Calculated properties

β-As2Te3 in R-3m
functional: r2SCAN+rVV10
volume: 28 A^3/atom
experiment: As2Te3 (C2/m): volume = 28.47 Å³/atom (diffraction)

Pr2PdO4 in Cmce
functional: r2SCAN meta-GGA
ρ_calc: 7.26 g/cc
energy relative to the most stable decomposition products: 22 meV per atom

GaGe3C3N(010) slab in Pm
functional: r2SCAN meta-GGA
surface energy σ: 2.4 J m⁻²

Ga4PtTb2Si2 in I4/mmm
functional: r2SCAN meta-GGA
volume: 19 A^3/atom

V2Ni3O8 in Cmce
functional: r2SCAN+U
bulk modulus: 142 GPa
experiment: bulk modulus = 139 GPa (orthorhombic kagome staircase, 298 K, third-order Birch-Murnaghan fit, synchrotron X-ray diffraction)

t-VLaO4
functional: r2SCAN meta-GGA
volume: 15 A^3/atom
experiment: VLaO4 (P21/c): volume = 13.90 Å³/atom (293 K, diffraction)

Sc3TeI7 in P3m1
functional: r2SCAN+rVV10
bulk modulus: 18 GPa

popovite (Cu5O10As2)
functional: derived from displacements and Berry phases for the dielectric response (r2SCAN+U)
ω_min of the polar optical modes: 101 cm⁻¹

Y5SeS4 in I4/m
functional: r2SCAN with the coupling to phonons
linear specific heat coefficient γ_el (r2SCAN, incl. any SOC correction): 18.28 mJ/(mol K²)

SnHgCu2Te2S2 in C2
functional: r2SCAN+rVV10
heat of formation: -0.3 eV atom⁻¹

Sb3Te2 in P-3m1
functional: r2SCAN+rVV10, quasi-harmonic to first order
mean linear thermal expansivity at 300 K calculated with r2SCAN including London dispersion: 15.2 10⁻⁶/K
average linear thermal expansion coefficient from 300 to 1000 K calculated with r2SCAN: 15.1 10⁻⁶/K
r2SCAN Grüneisen parameter γ at 300 K: 1.10
(∂P/∂T)_V at 300 K (r2SCAN): 1.40 MPa/K

ZnMgS2 in P-4m2
functional: Meep, on r2SCAN with the gap of HSE06
efficiency of one zone of a flat lens at a wavelength of 633 nm: 36.5 %